{"compound": "Fe2CoPt", "space_group": "P-6m2", "method": "SevenNet-0 (machine-learned potential)", "average volume per atom [Å^3/atom]": 13.5}
{"compound": "tausonite (TiSrO₃)", "system": "at 4 GPa", "method": "rigid-ion Morse (force field)", "average volume per atom [Å^3/atom]": 11.8, "measured": "TiSrO3 (Pm-3m) at ambient pressure: volume = 11.91 Å³/atom (diffraction)"}